First-principles data

LaYTa2S8 (Cm) | DFT (PBE) | average of the 5 shortest interatomic distances from the Y site 2.774 Å
Sn3GeSSe2Te, sheet | PBE+rVV10L | theoretical electronic band gap 1.02 eV
Al5P4As (Cm) | AM05 | formation energy per atom -0.51 eV atom⁻¹
ScBP2 (P3m1) | PBE+D3(BJ) | ρ_calc 3.490 g cm⁻³ | mean nearest-neighbor separation 2.245 Å | length of lattice vector a 3.286 Å | lattice constant c 17.97 Å | mean distance between the Sc site and its first-shell neighbors 2.575 Å
HfSiC2 (R3m) | PBE0 | theoretical minimum direct band gap 2.749 eV
cubic PbHfO3 (Pm-3m), at 16 GPa | r2SCAN meta-GGA | mean atomic volume 12.9 A^3/atom; vs measured: PbHfO3 (Pbam) at ambient pressure: volume = 14.10 Å³/atom (100 K, diffraction)
Ba2AgSb (Fm-3m) | revPBE+D3(BJ) (remark: without LO-TO splitting) | highest Γ-point phonon frequency 104 1/cm
NbWSi4 (C2/m) | DFT-LDA | density of electronic states g(E) within roughly 0.2 eV on either side of the Fermi level 0.255 states/eV per atom
cubic SrTiO3 | r2SCAN meta-GGA | mean atomic volume 11.9 A^3/atom; vs measured: volume = 11.91 Å³/atom (diffraction)
CdV2N2O10 (Fdd2) | PBE+U | net magnetization 0.13 μB/atom
ScNbO4 (Cmmm), +1.2% shear strain between [100] and [001] | DFT (PBE) | mh* (harmonic average over directions) 2.021 m_0
SrCaTa2O6 (I-42m), -1.5% biaxial strain in the (110) plane | DFT (PBEsol) | strain perpendicular to the (110) plane 0.691 %
MnCuCo2Pt2Ni2 (P4/mmm) | r2SCAN meta-GGA | mean atomic volume 12.5 A^3/atom
TiSi2C2Sn (P3m1) | DFT (PBE) (remark: doubtful) | spin polarization P close to the Fermi level 36.48 %
beta-quartz SiO2, at 4 GPa | Vashishta (force field) | mean atomic volume 12.4 A^3/atom; vs measured: SiO2 (P6222) at ambient pressure: volume = 13.23 Å³/atom (diffraction)
PbZnO2 (P4mm), +2.4% uniaxial strain along [110] | HSE06@PBE | theoretical electronic band gap 2.92 eV